DFT (r2SCAN) predicts that cubic MgZnTl2F6 (space group Fm-3m) has an average electronic part of the relative permittivity of 3.153, a directionally averaged long-wavelength refractive index of 1.776 and a birefringence (n_e − n_o) of 0.000. DFT (LDA) predicts that KTaO3 (space group R-3) has an average electronic part of the relative permittivity of 3.572, a directionally averaged long-wavelength refractive index of 1.890 and a birefringence (n_e − n_o) of -0.271. Experiment gives KTaO3 (Pm-3m) an electronic permittivity of 4.592. Experiment gives KTaO3 (phase not stated) a refractive index of 2.24 (2 to 77 K). HLE16 predicts that orthorhombic MgZnGeO4 (space group Imma) has an average electronic part of the relative permittivity of 3.204 and a directionally averaged long-wavelength refractive index of 1.790. DFT (PBEsol) predicts that hexagonal RbIBr2 (space group P63/mmc) has an average electronic part of the relative permittivity of 2.835, a directionally averaged long-wavelength refractive index of 1.684 and a birefringence (n_e − n_o) of 0.594. SG4 gives rhombohedral Ba3Be3AsP2H3 (space group R3) an average electronic part of the relative permittivity of 9.489, a directionally averaged long-wavelength refractive index of 3.080 and a birefringence (n_e − n_o) of -0.151. DFT (PBEsol) gives LiNbO3-type MgTiO3 (space group R3c) an average electronic part of the relative permittivity of 5.158, a mean κ_lat (T = 300 K) of 11.60 W m⁻¹ K⁻¹, a basal-plane (⊥ c) lattice thermal conductivity at T = 300 K of 11.68 W m⁻¹ K⁻¹, a lattice thermal conductivity κ_L along c at 300 K of 11.44 W m⁻¹ K⁻¹, an average κ_L at 300 K (isotopically pure) of 11.72 W m⁻¹ K⁻¹ and a directionally averaged long-wavelength refractive index of 2.271. Experiment gives MgTiO3 (R-3) a thermal conductivity of 6.7 W/(m K) (ceramic, 298 K, 1.7% porosity) and a thermal conductivity of 7.53 W/(m K) (commercial dielectric ceramic grade). Experiment gives MgTiO3 (geikielite (hexagonal), R-3) a refractive index of 2.19 (mean index). DFT (PBEsol) predicts that tetragonal AgZn2InS4 (space group I-42m) (remark: doubtful) has an average electronic part of the relative permittivity of 7.111, a mean κ_lat (T = 300 K) of 4.979 W m⁻¹ K⁻¹, a basal-plane (⊥ c) lattice thermal conductivity at T = 300 K of 5.038 W m⁻¹ K⁻¹, a lattice thermal conductivity κ_L along c at 300 K of 4.862 W m⁻¹ K⁻¹, an average κ_L at 300 K (isotopically pure) of 5.050 W m⁻¹ K⁻¹ and a directionally averaged long-wavelength refractive index of 2.667. r²SCAN+D3(BJ)-ATM gives orthorhombic Cu2ZnSiS4 (space group Pmn21) an average electronic part of the relative permittivity of 6.696 and a directionally averaged long-wavelength refractive index of 2.588. DFT (LDA) predicts that cubic LiBC4As4 (space group P-43m) has an average electronic part of the relative permittivity of 3.436, a directionally averaged long-wavelength refractive index of 1.854 and a birefringence (n_e − n_o) of 0.000. DFT (r2SCAN) predicts that tetragonal FrAgHgS2 (space group I-4m2) (remark: doubtful) has an average electronic part of the relative permittivity of 6.415 and a directionally averaged long-wavelength refractive index of 2.533. AK13 gives tetragonal CaSnAs2 (space group I-42d) an average electronic part of the relative permittivity of 7.724 and a directionally averaged long-wavelength refractive index of 2.779. DFT (r2SCAN) gives triclinic CsYIn2I4Br2 (space group P1) an average electronic part of the relative permittivity of 3.851 and a directionally averaged long-wavelength refractive index of 1.962. DFT (r2SCAN) gives monoclinic Sr6Te2S3Se (space group C2) an average electronic part of the relative permittivity of 4.745 and a directionally averaged long-wavelength refractive index of 2.178. r²SCAN+D3(BJ)-ATM gives monoclinic Mg2Cd2STe3 (space group Cm) (at p = 1.5 GPa) an average electronic part of the relative permittivity of 5.773 and a directionally averaged long-wavelength refractive index of 2.403. DFT (PBEsol) predicts that tetragonal Fr2K2OBrCl (space group I4mm) (remark: doubtful) has an average electronic part of the relative permittivity of 3.131 and a directionally averaged long-wavelength refractive index of 1.769. DFT (PBEsol) gives monoclinic Ba2Ag5BiSe3S3 (space group Cm) (remark: doubtful) an average electronic part of the relative permittivity of 10.04 and a directionally averaged long-wavelength refractive index of 3.168. DFT (PBEsol) predicts that tetragonal Sr3BeN2O (space group P4/mmm) (remark: doubtful) has an average electronic part of the relative permittivity of 5.224, a mean κ_lat (T = 300 K) of 5.055 W m⁻¹ K⁻¹, a basal-plane (⊥ c) lattice thermal conductivity at T = 300 K of 5.890 W m⁻¹ K⁻¹, a lattice thermal conductivity κ_L along c at 300 K of 3.386 W m⁻¹ K⁻¹, an average κ_L at 300 K (isotopically pure) of 5.069 W m⁻¹ K⁻¹ and a directionally averaged long-wavelength refractive index of 2.286. r²SCAN+D3(BJ) predicts that orthorhombic CaSn2Se3 (space group Immm) (under +2.25% shear between [001] and [010]) (remark: doubtful: the cell may not be fully relaxed) has an average electronic part of the relative permittivity of 15.80. DFT (r2SCAN) predicts that rhombohedral KNaNb2O6 (space group R3m) has an average electronic part of the relative permittivity of 4.827, a directionally averaged long-wavelength refractive index of 2.197 and a birefringence (n_e − n_o) of -0.094. As measured, KNaNb2O6 (alloy, Amm2) has an electronic permittivity of 4.8 (99% dense, 295 K, oscillator fit to infrared reflectivity and THz spectra). As measured, Na0.5K0.5NbO3 (alloy, Amm2) has a refractive index of 2.247 (film, at 670 nm, in the basal plane, 298 K, waveguide refractometry). DFT (r2SCAN) gives tetragonal CsBe4P3 (space group P4/mmm) (uniaxial [100] strain of +2%) (remark: doubtful) an average electronic part of the relative permittivity of 7.360 and a directionally averaged long-wavelength refractive index of 2.713. r²SCAN+D4 gives monoclinic ordered Mg0.6Zn0.4S (space group C2/m) an average electronic part of the relative permittivity of 6.123 and a directionally averaged long-wavelength refractive index of 2.475. DFT (r2SCAN) gives triclinic BeAl2TeSe3 (space group P1) an average electronic part of the relative permittivity of 5.956 and a directionally averaged long-wavelength refractive index of 2.441. DFT (PBEsol) predicts that monoclinic Lu2BiSbO8 (space group C2) (remark: doubtful) has an average electronic part of the relative permittivity of 5.796 and a directionally averaged long-wavelength refractive index of 2.408. r²SCAN+D4 gives wurtzite-derived Zn2PN3 (-1% (010) biaxial strain) an average electronic part of the relative permittivity of 5.001 and a directionally averaged long-wavelength refractive index of 2.236. r²SCAN+D3(BJ) predicts that hexagonal RbBrF2 (space group P63/mmc) has an average electronic part of the relative permittivity of 2.133, a directionally averaged long-wavelength refractive index of 1.461 and a birefringence (n_e − n_o) of 0.204. r²SCAN+D4 gives rhombohedral ordered Cs2S0.5Se0.5 (space group R-3m) an average electronic part of the relative permittivity of 3.288, a directionally averaged long-wavelength refractive index of 1.813 and a birefringence (n_e − n_o) of 0.001. r²SCAN+D4 predicts that rhombohedral Sr2AuO2Br (space group R-3m) (using the Sr2AgO2Br cell parameters) has an average electronic part of the relative permittivity of 3.673, a directionally averaged long-wavelength refractive index of 1.917 and a birefringence (n_e − n_o) of -0.001. r²SCAN+D3(BJ)-ATM predicts that monoclinic SrGeP2O8 (space group C2/m) (+1% [010] uniaxial strain, lateral dimensions fixed) has an average electronic part of the relative permittivity of 2.803 and a directionally averaged long-wavelength refractive index of 1.674. DFT (PBEsol) predicts that monoclinic YH2S2Cl (space group P21/m) has an average electronic part of the relative permittivity of 4.510 and a directionally averaged long-wavelength refractive index of 2.124. DFT (PBEsol) predicts that wurtzite InP (remark: doubtful) has an average electronic part of the relative permittivity of 11.62 and a directionally averaged long-wavelength refractive index of 3.408. As measured, InP (F-43m) has a refractive index of 3.41 (at the band gap energy). As measured, InP (cubic, F-43m) has an electronic permittivity of 9.61. r²SCAN+D3(BJ)-ATM predicts that trigonal MgZn5S4Se2 (space group P3m1) has an average electronic part of the relative permittivity of 5.381, a directionally averaged long-wavelength refractive index of 2.320 and a birefringence (n_e − n_o) of -0.004. DFT (PBEsol) predicts that orthorhombic MgCu2SiS2Se2 (space group Fmm2) (remark: doubtful) has an average electronic part of the relative permittivity of 7.629 and a directionally averaged long-wavelength refractive index of 2.762.